Calculations on C2N3Ti5 [#139] (uniaxial strain ∥ [001]: -3%) with PBE yield a mean transverse strain of 0.579 %.
With HSE06, we obtain for BaIn2 [#129] (uniaxial strain ∥ [110]: -3%) a calculated band gap of 0.00 eV.
Calculations on HfO8Si3 [#71] (in the GeSi3O8 lattice) with PBE0@PBE yield a calculated smallest direct gap of 6.629 eV.
With BLYP, we obtain for CdMg5Sb4 [#111] (remark: doubtful: it includes the strain energy of another functional's geometry) a formation energy of -0.28 eV/atom.
Calculations on layered LiCoO2 [R-3m] (+4.5% uniaxial strain along [0001]) with revPBE yield a volume of 8.8 Å³/atom. As measured, unstrained LiCoO2 (R-3m) has a volume of 8.06 Å³/atom (diffraction).
With PET-OMAD-S (machine-learned potential), we obtain for B12C2Ga [#166] (remark: without LO-TO splitting) a highest zone-center phonon frequency of 1060 cm-1.
Calculations on Ti2W3 [Fmmm] (-2.25% biaxial strain in the (010) plane) with EAM (force field) yield a volume of 16.1 Å³/atom.
Calculations on CoCuHg2 [#123] with PBE yield a volume of 16.3 Å³/atom.
Calculations on H2PbNi2As2O10 [C2/m] with PBE (remark: not the ground state) yield a largest spin moment on one atom of 0.778 μB.
Calculations on CaHf2O6Sr [#123] with LDA yield a mean electron effective mass of 0.46 m_e.
Calculations on MnPS3 [C2/m] (-0.5% biaxial strain in the (001) plane) with rev-vdW-DF2 yield a largest spin moment on one atom of 4.147 μB, an energy relative to the unstrained cell of 0.498 meV/atom and a mean in-plane stress, positive in tension of -0.673 GPa. As measured, unstrained MnPS3 (monoclinic layered, antiferromagnetic, C2/m) has an ordered moment of 4.43 μB (for Mn, neutron powder diffraction).
Calculations on SrCd2CO [P3m1] with PBEsol yield a density of states within about 0.2 eV of the Fermi level of 0.189 states/eV per atom.
With GW (G0W0 from PBE), we obtain for RbCdF3 [Pm-3m] a calculated band gap of 5.96 eV.
Calculations on B2V [#194] with PW91 (remark: doubtful: it includes the strain energy of another functional's geometry) yield a formation energy of -0.64 eV/atom. Measurements on B2V (P6/mmm) find a formation enthalpy of -203.67 kJ/mol (298 K).
With HSEsol, we obtain for AlLa2O6Sc [#148] (+1.6% biaxial (0001) strain at constant perpendicular cell length) a calculated band gap of 6.10 eV.
With r2SCAN, we obtain for GeNi3PdSi3 [#6] (+2% biaxial (100) strain at constant perpendicular cell length) a density of states within about 0.2 eV of the Fermi level of 0.287 states/eV per atom, an energy relative to the unstrained cell of 11.24 meV/atom and a mean in-plane stress, positive in tension of 6.605 GPa.
With PBEsol, we obtain for GeHfO4 [#65] a mean electron effective mass of 0.34 m_e.
Calculations on Sn2Si3 [Imm2] (+2.25% shear strain between [100] and [001]) with PBE yield a mean distance to the nearest neighbour of 2.528 Å, a shortest distance from Sn to its first shell of neighbours of 2.590 Å and a longest distance from Sn to its first shell of neighbours of 2.809 Å.
With GW (G0W0 from PBEsol), we obtain for AlLaO3 [#74] a calculated smallest direct gap of 5.460 eV. As measured, AlLaO3 (perovskite, R-3c) has a band gap of 5.6 eV.
With PBE+U, we obtain for CdFeNb2O7 [#46] a largest spin moment on one atom of 3.760 μB.
Calculations on HgS2Zn [#156] (-2.4% biaxial strain parallel to (0001)) with LDA yield a lowest optical phonon at the zone centre (negative if imaginary) of 33.31 cm⁻¹.
With PBE, we obtain for O6Pb2SnTi [#225] (uniaxial strain ∥ [110]: -2%) an energy relative to the unstrained cell of 2.710 meV/atom and a uniaxial stress, positive in tension of -3.509 GPa.
Calculations on zinc-blende GaP [F-43m] (+2% biaxial strain in the (110) plane, other dimensions held) with GFN1-xTB (tight binding) yield an energy relative to the unstrained cell of 8.918 meV/atom and a mean in-plane stress, positive in tension of 3.022 GPa.
Calculations on Al2BrCl2P [#10] with PBE+D3(BJ) yield a density of 2.476 g/cm³, a mean distance to the nearest neighbour of 2.263 Å, a lattice constant a of 6.676 Å, a lattice constant b of 3.746 Å, a lattice constant c of 12.85 Å and a β of the conventional cell of 100.3 °.
Calculations on Cs2F6Ge [#225] with PBE+D3 yield a Poisson's ratio (Hill average) of 0.351, a longitudinal speed of sound in a polycrystal of 2.365 km/s, a transverse speed of sound in a polycrystal of 1.133 km/s and an elastic Debye temperature of 138.7 K.
With SevenNet-0 (machine-learned potential), we obtain for Hg2PbTe4Zn [#25] a bulk modulus of 32 GPa.
Calculations on Sn3GeSi2N8 [Pm] (at 6 GPa) with PBEsol (remark: doubtful) yield a hole mass (harmonic mean over directions) of 1.496 m_e.
Calculations on Al2Pt [#139] with PBE yield a density of states within about 0.2 eV of the Fermi level of 0.242 states/eV per atom and a mean Fermi velocity of 9.614 10⁵ m/s.
With PBE, we obtain for CHf3N3Zr [#38] a lattice constant a of 3.242 Å, a lattice constant b of 6.494 Å, a lattice constant c of 9.177 Å, a density of 11.70 g/cm³ and a mean distance to the nearest neighbour of 2.274 Å.
Calculations on HfTa2NbO8 [Imm2] (-0.8% biaxial strain in the (100) plane) with PBE yield a calculated band gap of 0.00 eV.
With PBEsol, we obtain for Al2LuO6Y [#14] a formation energy of -3.18 eV/atom.
With MS2, we obtain for Al3PAs2 [P3m1] a hole mass (harmonic mean over directions) of 0.320 m_e.